| Compound | Symmetry | Theory | Remark | Volume [Å³/atom] | experiment |
|---|---|---|---|---|---|
| La2Cu2Ga | P4/mbm | N12 | - | 22.4 | - |
| Cu6In2SnSb | Pmm2 | r2SCAN | - | 17.1 | - |
| Co4Ni2Al9 | R3 | MEAM (force field) | - | 13.8 | - |
| LaTaSi3 | P63/mmc | PBEsol | - | 18.9 | - |
| Li2Cu2In8As3PS8 | Pm | PBEsol | - | 23.4 | - |
| ordered ScSbS1.5Te1.5 | Pm | HSE06+D3 | - | 27.5 | - |
| ordered Ta0.75Nb0.25AsSe | C2 | r2SCAN+SOC | - | 19.0 | - |
| BaMg6Au4 | P-6m2 | PET-OMAD-S (machine-learned potential) | - | 21.3 | - |
| RuIrO4 | I41md | r2SCAN | - | 10.5 | - |
| Zr5Se4 | I4/m | PBEsol | - | 21.4 | - |
| Cu6AlGe | P4/mmm | PBEsol | - | 12.1 | - |
| Fe4Pt3Ni | P4/mmm | r2SCAN | - | 13.3 | - |
| BeZn3S4 | P-43m | PET-MAD-S 1.6 (machine-learned potential) | - | 18.2 | - |
| Ti4CoAl3 | Cm | HSE03 | - | 15.3 | - |
| Cu2HfS3 | P21/m | PBEsol | - | 18.3 | - |
| Ti5Mn4Ru | P4/mmm | r2SCAN | doubtful | 13.9 | - |
| LiCu2GaS4 | Fmm2 | PET-OMat-S (machine-learned potential) | - | 19.0 | - |
| PtRh3Al4 | Im-3m | SOGGA | - | 13.4 | - |
| CaIrAu | Imma | vdW-DF3-opt2 | - | 19.2 | - |
| half-Heusler NaCdAs | - | WC | - | 23.2 | NaCdAs (Pnma): volume 22.71 Å³/atom (diffraction) |
| Hf2TiVO8 | Imm2 | PBEsol | - | 11.3 | - |
| In2GaAlN2P2 | P1 | r2SCAN | - | 17.5 | - |
| FePtMn6 | P-6m2 | PET-OMat-S (machine-learned potential) | - | 11.5 | - |
| TaV3Cu2 | Amm2 | PET-OMAD-S (machine-learned potential) | - | 13.2 | - |